Simulation summary

As measured, Mn2Ga5 (P4/mbm) has a volume of 15.19 Å³/atom (293 K, diffraction). According to SevenNet-l3i5 (machine-learned potential), Mn2Ga5 (space group P4/mbm, tetragonal) has a volume per atom of 14.9 Å^3/atom.
According to LDA, the (10-11) surface of AlB2 (aluminium diboride) (space group P6/mmm, hexagonal) (10.2 Å thick layer) has a mean density of states in a window of roughly ±0.2 eV centred on EF of 0.100 states/eV per atom.
At the r2SCAN level, TiCo2NiSi2 (space group Pmn21, orthorhombic) shows a volume per atom of 11.9 Å^3/atom.
At the r2SCAN+rVV10+SOC level, a lead atom occupying a calcium lattice site (12-fold site) in Ca2AsH (space group Cmcm, orthorhombic) (1 out of 16) (remark: doubtful: it includes the strain energy of another functional's geometry) shows an energy of substitution of 3.02 eV.
At the HSEsol level, Sc3PdO (space group Cmcm, orthorhombic) shows a mean density of states in a window of roughly ±0.4 eV centred on EF of 0.561 states/eV per atom.
According to HSEsol, a hafnium atom occupying a uranium lattice site in USi3 (uranium trisilicide) (space group Pm-3m, cubic) (with 12.5% hafnium) has a mean density of states in a window of roughly ±0.4 eV centred on EF of 0.455 states/eV per atom.
According to PBEsol+DMFT, the (10-10) surface of ordered TaW4.5Mo0.5 (space group P-3m1, trigonal) (3.9 Å thick layer) has a highest long-lived on-site d-electron moment in the paramagnetic (PM) phase of 0.074 μ_B, a maximum short-time (τ = 0) d-shell moment of 1.746 μ_B and a mass enhancement m*/m of 1.008.
According to PET-OMat-S (machine-learned potential), the (001) surface of MgTbNi (space group Cmcm, orthorhombic) (9.9 Å thick layer) has a surface energy per unit area of 1.02 J/m2.
According to PBEsol, the (010) surface of CaRhBi (space group Pnma, orthorhombic) (4.7 Å thick layer) has a workfunction of 3.27 eV.
According to r2SCAN, a silicon atom occupying a phosphorus lattice site in BaGaP2O8 (space group C2/m, monoclinic) (1 out of 6) has a mean density of states in a window of roughly ±0.4 eV centred on EF of 0.740 states/eV per atom.
At the rev-vdW-DF2 level, neutral antisite platinum on the silicon sublattice (9-fold site) in Pt2NiSi4 (space group R-3m, rhombohedral) (28-site supercell, all Δμ = 0 relative to the elemental phases) (remark: doubtful: it includes the strain energy of another functional's geometry) shows a ΔEf of 0.39 eV.
According to r2SCAN+D3(BJ), a neutral tellurium vacancy defect (site 2 of 2) in Te3Se4 (space group C2/m, monoclinic) (cell size N_atoms = 35) (remark: doubtful: the k-points may have missed a band edge, or a crossing of bands) has a calculated occupied-unoccupied gap of 0.107 eV.
According to PBEsol, Cd6S5Se (space group Cm, monoclinic) has a volume per atom of 25.4 Å^3/atom.
At the optB88-vdW level, Zr3Ti4NiSi8 (space group Pm, monoclinic) shows a mean density of states in a window of roughly ±0.4 eV centred on EF of 0.498 states/eV per atom.
According to TM, a neutral silver vacancy defect (site 2 of 5) in Ag12InSn3 (space group P4/mmm, tetragonal) (32-site supercell, all Δμ = 0 relative to the elemental phases) (remark: doubtful: it includes the strain energy of another functional's geometry) has a ΔEf of 1.03 eV.
At the r2SCAN level, a lutetium atom occupying an yttrium lattice site in MgYPt2P2 (space group P63/mmc, hexagonal) (1 out of 6) shows a mean density of states in a window of roughly ±0.4 eV centred on EF of 0.334 states/eV per atom.
At the HSE06 level, the (110) surface of full-Heusler MnCu2In (6.5 Å thick layer) (remark: doubtful) shows a mean density of states in a window of roughly ±0.2 eV centred on EF of 0.367 states/eV per atom.
At the r2SCAN+D3(BJ) level, an indium atom occupying a gallium lattice site (site 4 of 7) in ordered Ga0.875Al0.125Se0.625S0.375 (space group P3m1, trigonal) (1 out of 21) shows an energy of substitution of 0.10 eV.
According to r2SCAN+SOC, the (110) surface of V3W (space group Fm-3m, cubic) (4.3 Å thick layer) has a mean density of states in a window of roughly ±0.2 eV centred on EF of 1.494 states/eV per atom.
According to r2SCAN, a nickel atom occupying a silicon lattice site (site 3 of 3) in moissanite-6H (carborundum) (1 out of 24) (remark: doubtful: the moment doesn't fit the electron count, so bands are partly filled on this k-mesh) has a total magnetization of the cell of 1.625 μ_B and a highest spin magnetic moment among all atomic sites of 0.920 μ_B.
At the PBEsol level, a slab model of the (0001) surface of Mg3YCu3 (approximately 9 Å thick, indexed in the ordered unit cell, with Li on the outermost Mg sites) shows a workfunction of 3.33 eV.
According to BEEF-vdW, SnSi6 (space group R3m) has a calculated occupied-unoccupied gap of 0.131 eV.
According to PET-MAD-S 1.6 (machine-learned potential), Fr3RbCu3Ag (space group Fmmm, orthorhombic) has a bulk elastic modulus of 13 GPa.
According to sX-LDA, ordered BeZn0.5Hg0.5S2 (space group Pm, monoclinic) has an electron band mass of 0.28 m_e.
At the HSE06 level, the (11-20) surface of Y2SnC (space group P63/mmc, hexagonal) (5.4 Å thick layer) (remark: doubtful) shows a mean density of states in a window of roughly ±0.2 eV centred on EF of 0.218 states/eV per atom.
According to PBEsol, a slab model of the (11-20) surface of Ba2MgAu6Al (with a thickness of about 10 Å, orientation given in the ordered crystal's own axes) has a unit-cell edge length a of 7.198 Å, a lattice parameter b of 9.941 Å, a mean nearest-neighbour distance of 2.689 Å and an out-of-plane distance between the outermost atoms of 9.443 Å.
At the PBEsol level, an indium atom occupying a tin lattice site in Ca6Sn2NS (space group Fm-3m, cubic) (1 out of 8) (remark: doubtful) shows an energy of substitution of 1.04 eV.
At the r2SCAN level, Ga substituting for Al (next to 8 Al and 6 Cr) in Cr4Al3 (space group I4/mmm) (1 in 15) (remark: doubtful: it includes the strain energy of another functional's geometry) shows an energy of substitution of 0.35 eV.
According to r2SCAN, a vanadium atom occupying a manganese lattice site (5-fold site) in eta-trimanganese dinitride (space group I4/mmm, tetragonal) (with 6.67% vanadium) (remark: not the ground state; doubtful) has a unit-cell edge length a of 2.905 Å, a length of lattice vector c of 12.16 Å, a doped-site bond distance d_avg, averaged over the 5 nearest neighbours of 2.060 Å and a change in average atomic volume of -0.950 %.
According to HISS, the (001) surface of Mg2Rh (space group Cmcm, orthorhombic) (13.4 Å thick layer) has a workfunction of 3.48 eV.
At the AM05 level, Hf2NiAl3 (space group P63/mmc) shows a mean density of states in a window of roughly ±0.4 eV centred on EF of 0.838 states/eV per atom.
According to LDA, a neutral vanadium vacancy defect in VCuAl (space group I4mm, tetragonal) (cell size N_atoms = 27) has a mean density of states in a window of roughly ±0.4 eV centred on EF of 0.540 states/eV per atom.